First-principles data

Sc2SbSe (Pmmn) / r2SCAN (remark: metallic, and in good metals electrons carry most of the heat) / electronic contribution to the thermal conductivity at 300 K (Wiedemann–Franz law): 30 W m-1 K-1 / K/G: 1.57 / longitudinal wave speed c_L: 5.19 km/s / shear sound velocity: 3.04 km/s / mean sound speed: 3.38 km/s / θ_D: 351 K / minimum lattice thermal conductivity: 0.77 W m-1 K-1
hexagonal scandium trialuminide (ScAl3) (#194) / r2SCAN (remark: metallic, and in good metals electrons carry most of the heat) / electronic contribution to the thermal conductivity at 300 K (Wiedemann–Franz law): 67 W m-1 K-1 / K/G: 1.25 / longitudinal wave speed c_L: 7.90 km/s / shear sound velocity: 4.92 km/s / mean sound speed: 5.42 km/s / θ_D: 627 K / minimum lattice thermal conductivity: 1.5 W m-1 K-1
MgZr2TiC (P4/mmm) / r2SCAN (remark: metallic, and in good metals electrons carry most of the heat) / electronic contribution to the thermal conductivity at 300 K (Wiedemann–Franz law): 20 W m-1 K-1 / K/G: 1.41 / longitudinal wave speed c_L: 7.05 km/s / shear sound velocity: 4.26 km/s / mean sound speed: 4.70 km/s / θ_D: 534 K / minimum lattice thermal conductivity: 1.3 W m-1 K-1
orthorhombic BaAg2GaSn (#44) / r2SCAN (remark: metallic, and in good metals electrons carry most of the heat) / κ_e at 300 K (Wiedemann–Franz, PBEsol): 14 W m-1 K-1 / K/G: 2.60 / longitudinal wave speed c_L: 3.36 km/s / shear sound velocity: 1.70 km/s / mean sound speed: 1.90 km/s / θ_D: 193 K / minimum lattice thermal conductivity: 0.44 W m-1 K-1
tetragonal Ta2Se (#129) / r²SCAN+rVV10 (remark: metallic, and in good metals electrons carry most of the heat) / electronic part of the thermal conductivity (WF law, r2SCAN, 300 K): 5.2 W m-1 K-1 / K/G: 1.82 / longitudinal wave speed c_L: 3.42 km/s / shear sound velocity: 1.93 km/s / mean sound speed: 2.14 km/s / θ_D: 240 K / minimum lattice thermal conductivity: 0.57 W m-1 K-1 [experimental value: Debye temperature 271 K (layered tetragonal, tP6, ceramic, calorimetric, heat capacity)]
tetragonal HfAu (#129) / r2SCAN (remark: metallic, and in good metals electrons carry most of the heat) / electronic contribution to the thermal conductivity at 300 K (Wiedemann–Franz law): 46 W m-1 K-1 / K/G: 2.28 / longitudinal wave speed c_L: 3.87 km/s / shear sound velocity: 2.03 km/s / mean sound speed: 2.28 km/s / θ_D: 253 K / minimum lattice thermal conductivity: 0.61 W m-1 K-1
monoclinic HfTi5C5 (#12) / r2SCAN (remark: metallic, and in good metals electrons carry most of the heat) / electronic contribution to the thermal conductivity at 300 K (Wiedemann–Franz law): 23 W m-1 K-1 / K/G: 1.35 / longitudinal wave speed c_L: 8.38 km/s / shear sound velocity: 5.12 km/s / mean sound speed: 5.65 km/s / θ_D: 744 K / minimum lattice thermal conductivity: 2.0 W m-1 K-1
trigonal RhPt2 (#164) / r2SCAN (remark: metallic, and in good metals electrons carry most of the heat) / electronic contribution to the thermal conductivity at 300 K (Wiedemann–Franz law): 64 W m-1 K-1 / K/G: 2.63 / longitudinal wave speed c_L: 4.50 km/s / shear sound velocity: 2.26 km/s / mean sound speed: 2.54 km/s / θ_D: 307 K / minimum lattice thermal conductivity: 0.83 W m-1 K-1
cubic MgHfRuRh (#216) / r2SCAN (remark: metallic, and in good metals electrons carry most of the heat) / electronic contribution to the thermal conductivity at 300 K (Wiedemann–Franz law): 89 W m-1 K-1 / K/G: 2.14 / longitudinal wave speed c_L: 5.10 km/s / shear sound velocity: 2.74 km/s / mean sound speed: 3.06 km/s / θ_D: 363 K / minimum lattice thermal conductivity: 0.93 W m-1 K-1
orthorhombic IrPd2Al4 (#65) / r2SCAN (remark: metallic, and in good metals electrons carry most of the heat) / electronic contribution to the thermal conductivity at 300 K (Wiedemann–Franz law): 66 W m-1 K-1 / K/G: 2.04 / longitudinal wave speed c_L: 5.83 km/s / shear sound velocity: 3.17 km/s / mean sound speed: 3.54 km/s / θ_D: 425 K / minimum lattice thermal conductivity: 1.1 W m-1 K-1
tetragonal TaPd6Zn (#123) / r2SCAN (remark: metallic, and in good metals electrons carry most of the heat) / electronic contribution to the thermal conductivity at 300 K (Wiedemann–Franz law): 47 W m-1 K-1 / K/G: 2.51 / longitudinal wave speed c_L: 4.87 km/s / shear sound velocity: 2.48 km/s / mean sound speed: 2.78 km/s / θ_D: 337 K / minimum lattice thermal conductivity: 0.90 W m-1 K-1
ZrTiSi2 (Pmn21) / r2SCAN (remark: metallic, and in good metals electrons carry most of the heat) / electronic contribution to the thermal conductivity at 300 K (Wiedemann–Franz law): 33 W m-1 K-1 / K/G: 1.49 / longitudinal wave speed c_L: 7.56 km/s / shear sound velocity: 4.50 km/s / mean sound speed: 4.98 km/s / θ_D: 586 K / minimum lattice thermal conductivity: 1.4 W m-1 K-1